First-principles data

Task: estimate the GW (G0W0@PBE) result for MgHgS2 (P-4m2) (-1.2% biaxial strain in the (001) plane).
Answer: calculated smallest direct gap 1.979 eV

Q: What does HSE06@PBE give for SiGe2N4 (P21/m)?
A: The calculated smallest direct gap is 4.497 eV.

Task: estimate the r2SCAN result for Pb2HfSnO6 (Fm-3m, no. 225) (at 4.5 GPa).
Answer: calculated smallest direct gap 3.113 eV

Q: What does GW (G0W0@LDA) give for cubic SrTiO3 (Pm-3m) (-1% biaxial strain in the (111) plane)?
A: The calculated smallest direct gap is 3.658 eV.
In experiments on unstrained SrTiO3 (cubic perovskite, Pm-3m), the smallest direct gap is 3.75 eV (Γ-Γ).

Task: estimate the HSE06@PBE result for ZrO2 (zirconium dioxide) (P4_2/nmc, no. 137) (at 2 GPa).
Answer: calculated smallest direct gap 6.157 eV
In the lab, ZrO2 (tetragonal, P42/nmc) shows a smallest direct gap of 5.87 eV (film, nanostructure, 5 nm layers in Al2O3 nanolaminate, Al2O3 absorption subtracted, optical transmission and reflection).

Task: estimate the HSE06 result for TiSi3O8 (Immm).
Answer: calculated smallest direct gap 3.618 eV

Q: What does PBE0@PBE give for pyrite-type germania (at 12 GPa)?
A: The calculated smallest direct gap is 4.124 eV.
Experiment gives GeO2 (rutile, P42/mnm) at ambient pressure a band gap of 4.68 eV (10 K, optical absorption).

Task: estimate the HSE06@PBE result for CdZn5S6 (P3m1, no. 156) (at 1.5 GPa).
Answer: calculated smallest direct gap 2.699 eV

Task: estimate the GW (G0W0@PBE) result for KNbO3 (Pm-3m).
Answer: calculated smallest direct gap 2.988 eV

Task: estimate the GW (G0W0@PBE) result for ordered Ga0.5Al0.5P0.5As0.5 (Pmm2, no. 25) (+1% biaxial strain in the (001) plane).
Answer: calculated smallest direct gap 1.981 eV

Q: What does LAK give for KLiTa2O6 (R3) (at 9 GPa)?
A: The calculated smallest direct gap is 3.764 eV.

Q: What does PBE give for ZrGeO4 (zirconium germanate) (Cmmm, no. 65) (at 1.5 GPa)?
A: The calculated smallest direct gap is 1.474 eV.

Task: estimate the HSE06@PBE result for SnCSi2O8 (Pmmm, no. 47).
Answer: calculated smallest direct gap 2.181 eV

Q: What does HSE06@PBE give for ordered Ge0.25Si0.75O2 (C2, no. 5) (+1% biaxial strain in the (001) plane)?
A: The calculated smallest direct gap is 6.549 eV.

Task: estimate the GW (G0W0@PBE) result for Sr3PCl3 (Pm-3m, no. 221).
Answer: calculated smallest direct gap 2.842 eV

Task: estimate the r2SCAN+D3(BJ) result for α-PbO2-type stannic oxide.
Answer: calculated smallest direct gap 2.163 eV
In experiments on SnO2 (Pbcn), the band gap is 3.74 eV (film, optical transmission).